Computed values

GFN1-xTB (tight binding) run on In2GaAlP4 in P3m1 finished: volume = 23.9 Å³ per atom
PBEsol run on In3Ga2As5 in R3m, ε_biax = +1.5% in the (0001) plane finished: volume = 26.5 Å³ per atom
LDA run on Zr4AlC2Sb in P-6m2 finished: volume = 17.0 Å³ per atom
r²SCAN run on bismuth oxyselenide in I4/mmm, ε_biax = +1% in the (100) plane finished: volume = 18.9 Å³ per atom [measured: unstrained Bi2O2Se (I4/mmm): volume 18.49 Å³/atom (diffraction)]
r2SCAN+D3(BJ) run on wurtzite zinc telluride, ε_biax = +0.75% in the (10-10) plane finished: volume = 28.3 Å³ per atom [measured: unstrained ZnTe (P63mc): volume 27.59 Å³/atom (diffraction)]
r2SCAN+SOC run on HgPbSn2Te4 in P2/m finished: volume = 31.8 Å³ per atom
optB86b-vdW run on Te3SeO8 in C2 finished: volume = 14.4 Å³ per atom [measured: Te3SeO8 (P-1): volume 14.64 Å³/atom (diffraction)]
r2SCAN+rVV10 run on Ca2PdNiZn in Imm2 finished: volume = 19.8 Å³ per atom
PBEsol run on yttrium diselenide in P4/nmm finished: volume = 22.0 Å³ per atom
mBEEF run on AlIn3N4 in P-43m finished: volume = 14.2 Å³ per atom
HSE03 run on Cu3Zn2Al in Cmmm finished: volume = 13.1 Å³ per atom
PBEsol run on Cu2HgGeS2Te2 in Fmm2, ε_biax = -1.6% in the (010) plane finished: volume = 23.1 Å³ per atom
r2SCANh run on CsRb2Na3Bi2 in R-3m finished: volume = 45.3 Å³ per atom
GFN1-xTB (tight binding) run on Ti7TaC4 in R3m finished: volume = 11.9 Å³ per atom
LDA run on Ir4Pt2NiRhAl4 in I4mm finished: volume = 13.3 Å³ per atom
PET-OMat-S (machine-learned potential) run on Cu2InFeSe4 in I-42m finished: volume = 23.3 Å³ per atom
HSE06 run on Ti2Bi5Se12 in C2/m finished: volume = 27.4 Å³ per atom
r²SCAN run on Ga7P2AsSb4 in R3m finished: volume = 25.5 Å³ per atom
PBEsol run on Ti2WIn in P4/mmm, ε_[110] = +2%, uniaxial finished: volume = 17.1 Å³ per atom
AM05 run on BaGa4Zn3 in P4/mmm finished: volume = 19.8 Å³ per atom
PBEsol run on RuPt3 in Pm-3m finished: volume = 14.6 Å³ per atom
PBEsol run on Cu2AlSi in Fm-3m finished: volume = 13.0 Å³ per atom
r2SCAN+rVV10 run on Mg4Mn4Si3Ge in I4mm, ε_[110] = +1.5%, uniaxial (remark: not the ground state; doubtful: the cells may be in different spin or electronic states, so their differences needn't come from the stated change) finished: volume = 16.2 Å³ per atom
LDA run on magnesite (MgCO3) in R-3c finished: volume = 8.9 Å³ per atom [measured: volume 9.32 Å³/atom (diffraction)]